Computed values

formula; symmetry; case; method; remark; result; lab value
RbV2O5; Pmmn, orthorhombic; -; HSE03; -; largest local spin magnetic moment μ_spin 0.420 μ_B; -
Mg2ZnO3; Immm, orthorhombic; -1% (010) biaxial strain; PBE; -; calculated minimum direct band gap 3.371 eV; -
Mg4GeBr4; P-43m, cubic; -; HSE06; -; calculated band-gap energy 1.3 eV; -
GdScIr4; F-43m; -; PBEsol; -; calculated band-gap energy 0.0 eV; -
Ba2LaSbO6; R-3, rhombohedral; +2% biaxial (0001) strain at constant perpendicular cell length; PBE; -; lowest optical-branch frequency at the BZ center (negative for an imaginary mode) 54.46 cm⁻¹; -
ordered AlTe0.25Se0.5S0.25; P3m1, trigonal; -; HSE06@PBE; -; calculated minimum direct band gap 2.052 eV; -
GeSi3; Pmn21; -; PBEsol; without LO-TO splitting; highest-frequency Γ mode without LO–TO splitting 494 cm⁻¹; Si0.75Ge0.25 (diamond-type random alloy, Fd-3m): highest zone-centre phonon = 502 cm⁻¹ (film, 300 K, Raman scattering)
ordered Ga0.5Al0.5As0.5Sb0.5; Pmm2, orthorhombic; -; PBEsol; -; "crystal density 4.718 g/cm^3; mean distance to the closest neighbouring atom 2.526 angstrom; lattice parameter a 4.179 angstrom; length of lattice vector b 4.179 angstrom; c-axis length 5.912 angstrom; average nearest-neighbor distance at the 4-coordinate As site 2.498 angstrom"; -
SrCaZr2O6; Fm-3m; -; AM05; -; calculated minimum direct band gap 3.214 eV; -
theta-aluminum oxide; -; -; HSE06@PBE; -; calculated minimum direct band gap 6.676 eV; Al2O3 (α, R-3c): band gap = 8.8 eV (300 K)
Ba3ZrTi2O9; P4/mmm, tetragonal; -; PBEsol; -; "lattice parameter a 4.060 angstrom; c-axis length 12.08 angstrom; crystal density 6.197 g/cm^3; mean distance to the closest neighbouring atom 2.158 angstrom; shortest Ti–X distance (X in the first shell) 1.937 angstrom; longest Ti bond length in the first coordination shell 2.030 angstrom"; -
Ti3AlN; Pm-3m, cubic; -3% [110] uniaxial strain; MACE-MPA-0+D3(BJ) (machine-learned potential); -; average volume per atom 13 Å3/atom; -
ordered In0.25Ga0.25Al0.5Sb; Cm, monoclinic; -; LDA; without LO-TO splitting; highest-frequency Γ mode without LO–TO splitting 319 cm⁻¹; -
CoGaAl; F-43m, cubic; -; optB86b-vdW; -; "average DOS within approximately ±0.2 eV of the Fermi level 0.648 states/eV per atom; average Fermi velocity 5.640 10⁵ m/s"; -
tin antimonide; P4/mmm, tetragonal; +1.5% [110] uniaxial strain; PBE; -; "average DOS within approximately ±0.2 eV of the Fermi level 0.567 states/eV per atom; energy relative to the unstrained structure 0.354 meV per atom; σ (uniaxial, tension positive) 0.190 GPa"; -
ordered Mg0.5Cd0.5Te; P3m1, trigonal; -; rSCAN; -; calculated minimum direct band gap 1.881 eV; -
β-tin Ge; I41/amd; -; GFN1-xTB (tight binding); -; average volume per atom 19 Å3/atom; Ge (Fd-3m): volume = 22.63 Å³/atom (diffraction)
TaWS4; P-6m2; +3% biaxial strain in the (0001) plane, other dimensions held; PBE+D3(BJ); -; "average DOS within approximately ±0.2 eV of the Fermi level 0.406 states/eV per atom; energy relative to the unstrained structure 26.92 meV per atom; ⟨σ∥⟩ (tension positive) 7.649 GPa"; -
γ′-TiCo3; -; external pressure of 8 GPa; PBE; -; "average DOS within approximately ±0.2 eV of the Fermi level 1.229 states/eV per atom; average Fermi velocity 2.488 10⁵ m/s"; -
MgSc2SiO6; P-6m2, hexagonal; -; PBE; -; average volume per atom 11 Å3/atom; -
PtCu6; R-3m, rhombohedral; external pressure of 2.5 GPa; r2SCAN; -; volume change -1.386 %; -
Ni9HgTl2; I4mm, tetragonal; -; PBE; -; "lattice parameter a 3.788 angstrom; c-axis length 22.36 angstrom"; -
Ni20B6Sn3; Fm-3m, cubic; +3% [111] uniaxial strain; PBEsol; -; largest local spin magnetic moment μ_spin 0.000 μ_B; -
chromium tantalate; I41md, tetragonal; -; PBE; -; magnetization M 0.5 μ_B/atom; -